Ag₂KRbSe₂ in P-3m1, #164 by r2SCAN => formation enthalpy -0.82 eV/atom
CuScSe₃Zn in Cm, #8 by r2SCAN => volume per atom 23.8 Å^3/atom
AgHfNbO₅ in C2/c, #15, in the AgHfVO₅ lattice by PBEsol => theoretical energy gap 2.05 eV
BGaP₂ in R3m, #160 by optPBE-vdW => formation enthalpy -0.17 eV/atom
Br₃ClS₄TiZr in P1, #1 by rVV10 (remark: doubtful) => conduction-band effective mass 3.19 m0
CSiW₂ in Pmm2, #25 by HSE06 => volume per atom 13.0 Å^3/atom
BaSeBr in Immm, -1.5% uniaxial strain along [010] by PBEsol => lowest q = 0 optical phonon frequency ν_opt (minus sign if imaginary) 39.96 cm-1, orientationally averaged electronic relative permittivity εr,∞ 4.096, directionally averaged long-wavelength refractive index 2.024
SSe₂Sn₄Te in C2/m, #12 by HSE06 => formation enthalpy -0.33 eV/atom
Al₂B₂GaP₅ in R3m, #160 by PBEsol => conduction-band effective mass 0.40 m0
AlN₂Nb in P3m1, #156 by HSE06 => N(E) within ~0.2 eV of EF 0.359 states/eV per atom, mean carrier speed at the Fermi energy 3.624 10⁵ m/s
RhTi₂ in I4/mmm, #139 by WC+SOC => theoretical energy gap 0.00 eV; vs experiment: RhTi2 (phase not stated): band gap 0 eV (a metal, no gap)
dicalcium cuprate in Immm, #71, ε_[100] = -2%, uniaxial by r2SCAN => lattice parameter a 3.183 angstrom, unit cell dimension b 3.790 angstrom, unit-cell edge length c 12.13 angstrom, ρ 4.349 g/cm³, average nearest-neighbor distance 2.051 angstrom, minimum first-shell coordination distance d_min of Cu 1.895 angstrom; vs experiment: Ca2CuO3 (Immm): a = 3.259, b = 3.779, c = 12.239 Å (diffraction, on the paper's own axes); unstrained Ca2CuO3 (Immm): density 4.21 g/cm³ (single crystal, X-ray density)